DFT results

Formula  Space group  Case  Theory  Remark  Result  expt.
Cs1 Pa2 Rb1 Se6  #11  -  DFT-HSE06  -  calculated least direct gap 2.35 eV  -
half-Heusler MnPdSb  #216  -  r2SCAN+rVV10  -  calculated band gap 0.00 eV  -
hexagonal praseodymium(III) oxide  -  U: 5, valence: 3  r2SCAN+U, with Pr³⁺ and U = 5 eV  -  position of the highest filled 4f level by r2SCAN+U -1.7 eV; position of the lowest empty 4f level by r2SCAN+U 4.2 eV  -
Fe1 Mn1 O4 Y1  #10  -  DFT-r2SCAN  -  net magnetic moment 0.00 μB/atom  -
Li2Ni3O6  C2/m  double counting: following, kelvin: 600  PBEsol+DMFT at 600 K, paramagnetic  -  paramagnet's gap by DMFT 0.3 eV; paramagnet's largest lasting local moment along one axis by DMFT 1.6 μB; largest instantaneous local moment along one axis by DMFT 1.73 μB  -
Cr2 K1 O6 Sb1  #193  -  DFT-r2SCAN  -  net magnetic moment 0.00 μB/atom  -
Ga4 Y3  #71  -  DFT-PBE  -  formation energy -0.67 eV/atom  -
π-lutetium borate  -  -  PBE0  -  volume 10.5 Å³/atom  LuBO3 (R-3c): volume = 11.31 Å³/atom (diffraction)
monoclinic Li2ZrO3  C2/c  -  DFT-r2SCAN  -  shear modulus 59 GPa; Young's modulus 150 GPa  -
Mo1 Pt3  #194  -  DFT-PBE  -  bulk modulus 263 GPa  -
Br1 Cr1 Mn1 Se2  #62  -  r2SCAN+rVV10  -  formation energy -0.91 eV/atom  -
Cu6 Nb1 S8 Ta1  #216  gap: HSE06, wavelength: 589, thickness: 500  DFT-r2SCAN  -  calculated Kane energy of the transition across the least direct gap 0.00 eV  -
CsRbMgPb  P4/nmm  no spin  DFT-r2SCAN  -  density 3.55 g/cm³; cohesive energy 1.67 eV/atom; states at Fermi level 0.73 per eV per atom  -
chalcopyrite copper aluminum disulfide  -  -  DFT-HSE06  -  net magnetic moment 0.00 μB/atom  -
EuIrCu  Imma  -  DFT-r2SCAN  -  largest atomic moment 6.77 μB; magnetisation 1.49 T; size of the spin polarisation at Fermi level 30 %; lead of parallel spins over the best other order 45 meV per magnetic atom  -
Gd3 Mg1  #139  -  DFT-PBE  -  volume 30.5 Å³/atom  -
La2 Ni1 O6 V1  #148  -  r2SCAN+U  -  net magnetic moment 0.30 μB/atom  -
beta-gallium(III) oxide  -  -  DFT-HSE06  -  calculated least direct gap 4.26 eV  smallest direct gap = 4.9 eV (β, ARPES)
Co1 F4 Li1  #14  transition: Néel  r2SCAN+U fit to orders  -  Curie-Weiss temperature by the fit to orders -223 K; magnon bandwidth by the fit to orders 29 meV; magnon speed by the fit to orders 12.0 km/s  -
AlVO3  R3c  -  r2SCAN+rVV10  -  density 4.53 g/cm³; energy above competing phases 58 meV/atom; cohesive energy 6.42 eV/atom  -
Be1 C2 Na2 O6  #2  -  a learned potential, on a structure that the potential relaxed and DFT didn't  -  volume by a learned potential, on a structure that it relaxed and DFT didn't 11.22 Å³ per atom; formation energy by a learned potential, on a structure that it relaxed and DFT didn't -2.010 eV per atom; energy above rivals by a learned potential, on a structure that it relaxed and DFT didn't 49 meV per atom  -
Br5 Co2 I1  #43  -  r2SCAN+rVV10  -  volume 24.9 Å³/atom  -
Mn5As2Se2  P-4m2  -  DFT-r2SCAN  -  formation energy -0.62 eV/atom  -
As1 K1 Mg1  #194  -  DFT-PBE  -  net magnetic moment 0.00 μB/atom  -
orthorhombic lanthanum vanadite  -  -  r2SCAN linear response, Monte Carlo  -  Néel temperature by linear response 176 K  Néel temperature = 145 K (orthorhombic perovskite)
Cr1 F1 O1  #109  -  DFT-HSE06  -  calculated band gap 4.54 eV  -
Ca2 O4 Ti1  #227  -  r2SCANh  -  formation energy -3.31 eV/atom  -
NiWO4 (nickel tungstate)  #14  -  r2SCAN+U  -  net magnetic moment 0.00 μB/atom  -
Al3 Na1 Te5  #1  -  HSEsol  -  calculated band gap 2.62 eV  -
Ce1 F6 Mg1  #225  -  r2SCAN+rVV10  -  formation energy -3.89 eV/atom  -
Au2 K1 Rb1 Te2  #164  -  HSE06 with spin-orbit coupling  -  calculated band gap 0.00 eV  -
F6 Rb2 S1  #7  compare: mixture  BEEF-vdW  relaxed again to a volume 10% larger than its try's  formation energy in BEEF-vdW -2.190 eV per atom; spread of the formation energy over BEEF-vdW's ensemble 0.155 eV per atom; spread of the energy above the mixture of its competing phases 7 meV per atom; share of the ensemble in which it lies below the mixture of its competing phases 0.0 %  -